Simulation summary

Q: What does PW91 give for a neutral interstitial Li atom (Li_i) in layered hexagonal AlN (cell size N_atoms = 32)?
A: The calculated widest gap near the Fermi level is 3.463 eV and the calculated gap between filled and empty levels is 0.000 eV.
Experimentally, undoped AlN (P63mc) has a band gap of 6.02 eV (298 K, direct).

Q: What does PBE+D3(BJ) give for a neutral W vacancy (V_W) in TaWS4 [P-3m1, No. 164] (cell size N_atoms = 36)?
A: The mean outward shift of the defect site's first shell of neighbours is 0.024 Å and the largest shift of a host atom is 0.320 Å.

Q: What does MACE-MPA-0+D3(BJ) (machine-learned potential) give for Sb2SeS2 [Pnma, No. 62]?
A: The bulk modulus is 30 GPa.

Q: What does HSE06@PBE give for a neutral S vacancy (site 2 of 4) in W3MoS8 [P-6m2] (48-atom cell)?
A: The calculated widest gap near the Fermi level is 0.933 eV and the calculated gap between filled and empty levels is 0.933 eV.
As measured, Mo0.25W0.75S2 (alloy, P63/mmc) has a band gap of 2.27 eV (1 layer, 300 K, scanning tunnelling spectroscopy).

Q: What does SevenNet-0 (machine-learned potential) give for Li2TaNbO6 [R-3, No. 148] (remark: doubtful: the cell and its end members may not have kept one structure)?
A: The energy of mixing from LiNbO3 and LiTaO3 in the R-3c structure is -3.547 meV/atom.

Task: estimate the PBE result for Sc substituting for W in WMoO4 [P-6m2] (1 in 4) (remark: doubtful: the moment doesn't fit the electron count, so bands are partly filled on this k-mesh).
Answer: net spin moment of the cell 0.524 μB and largest spin moment on one atom 0.118 μB

Q: What does RPBE+D3 give for a (010)-oriented film of GaAl2P3 (roughly 12 Å in thickness, a {110} face of the cubic parent, outermost phosphorus substituted with nitrogen)?
A: The electron affinity is 3.93 eV.

Q: What does rev-vdW-DF2 give for CoNiBr4 [C2/m]?
A: The largest spin moment on one atom is 2.377 μB.

Task: estimate the PBE result for a Zr3RuW2Si3(0 1 0) slab [Amm2, No. 38] (thickness t = 12.2 Å).
Answer: mean distance to the nearest neighbour 2.595 Å, distance between the film's outermost nuclei 10.71 Å and shortest distance between two atoms 2.451 Å

Q: What does PBE give for ordered Al0.5Ga0.5H3 [Imma, No. 74]?
A: The lattice constant a is 6.494 Å, the lattice constant b is 6.578 Å and the lattice constant c is 9.265 Å.

Task: estimate the PBEsol result for a neutral lattice vacancy (V_Si) (site 3 of 3) in open-framework Si (Si24) [Cmcm, No. 63] (cell size N_atoms = 60).
Answer: mean outward shift of the defect site's first shell of neighbours -0.290 Å and largest shift of a host atom 0.457 Å

Q: What does rVV10 give for a sheet of 1T-TiSSe [P3m1] (5 layers)?
A: The mean distance to the nearest neighbour is 2.486 Å, the height between the outermost atoms is 26.80 Å and the mean spacing of the layers is 5.954 Å.

Task: estimate the PBE result for a neutral Nb-on-Ta antisite in TiTaNbC3 [P2/m] (24-atom cell).
Answer: density of states within about 0.4 eV of the Fermi level 0.330 states/eV per atom

Task: estimate the WC result for a neutral Ge vacancy in GeSi2O6 [C2] (36-atom cell, from the pure elements) (remark: doubtful: it includes the strain energy of another functional's geometry).
Answer: formation energy 12.15 eV

Q: What does TPSS give for B2PN [P-4m2, No. 115] (remark: doubtful: it includes the strain energy of another functional's geometry)?
A: The energy of mixing from BN and BP in the F-43m structure is 534.3 meV/atom.

Task: estimate the PBE result for Bi replacing Cd (Bi_Cd) in ordered Cd0.5Zn0.5S [P-4m2, No. 115] (-1.5% (001) epitaxial strain, dopant fraction 1/8) (remark: doubtful).
Answer: net spin moment of the cell 0.924 μB